crystal	space group	system	theory	remark	result	expt.
ordered PdTe<sub>1.25</sub>Se<sub>0.75</sub>	P3m1	-	PBE	-	density of states within about 0.4 eV of the Fermi level 0.435 states/eV per atom	-
Ag10SbPS8	Cm	-	LDA	-	mean electron mass 0.21 m_e	-
(11-20)-oriented AsBiGaIn surface	P3m1	4.3 Å film	PET-OMat-S (machine-learned potential)	-	surface energy 0.3 J/m2	-
GeS<sub>2</sub>Se<sub>2</sub>Sn	C2/m	-	r²SCAN+D3(BJ)	-	mean electron mass 0.45 m_e	-
3R-NbS<sub>2</sub>	R3m	2D sheet, 1 layer	PET-OMAD-S (machine-learned potential)	doubtful: it includes the strain energy of another functional's geometry	energy of formation -1.1 eV/atom	-
C<sub>6</sub>N<sub>9</sub>Nb<sub>13</sub>Ta<sub>2</sub>	P1	middle pair	PBE	-	density of states within about 0.4 eV of the Fermi level 0.451 states/eV per atom; interaction energy of the pair (negative for attraction) 0.015 eV	-
LuReNiAl	F-43m	(110) surface, 6.7 Å film	PBEsol	-	mean distance to the nearest neighbour 2.605 Å; distance between the film's outermost nuclei 5.291 Å; shortest distance between two atoms 2.498 Å	-
(11-20)-oriented NbP surface	P-6m2	6.7 Å film	PBE	-	work function 4.1 eV	-
Mo<sub>2</sub>Zr	I4<sub>1</sub>/amd	Ti incorporated on the Zr sublattice, under -0.8% of biaxial strain in the (001) plane, 1 in 8	PBEsol	-	lattice constant a 5.282 Å; lattice constant c 7.552 Å; mean distance from the doped site to its 16 nearest neighbours 3.126 Å; change in volume per atom -0.693 %	-
InO<sub>7</sub>ScSi<sub>2</sub>	C2	Mg incorporated on the In sublattice, 1 in 4	r²SCAN+D3(BJ)-ATM	-	net spin moment of the cell 1 μB; largest spin moment on one atom 0.149 μB	-
(11-20)-oriented MoP surface	P6<sub>3</sub>/mmc	12.9 Å film	PBE	-	mean distance to the nearest neighbour 2.401 Å; distance between the film's outermost nuclei 11.60 Å; shortest distance between two atoms 2.299 Å	-
Bi2O2Se	I4/mmm	-	PBEsol	-	volume 18 Å³/atom	volume 18.49 Å³/atom (diffraction)